We ran MACE-MPA-0 (machine-learned potential) on a two-dimensional (2D) nanosheet of GeSSe (+2% biaxial strain in its plane) and found that its energy relative to the unstrained cell is 7.917 meV/atom and its mean in-plane stress, positive in tension is 1.677 N/m.
We ran rigid-ion Morse (force field) on Zn2SiO4 in I-42d (+0.75% biaxial strain in the (001) plane) and found that its volume is 11.4 Å³ per atom. In the lab, unstrained Zn2SiO4 (R-3) shows a volume of 12.46 Å³/atom (diffraction).
We ran r²SCAN on InI in Cmcm (-1.6% uniaxial strain along [010]) and found that its computed band gap is 1.49 eV.
When Ta6CN2 in P312 (+0.8% biaxial strain in the (10-10) plane) is calculated with BLYP, the volume is 14.2 Å³ per atom.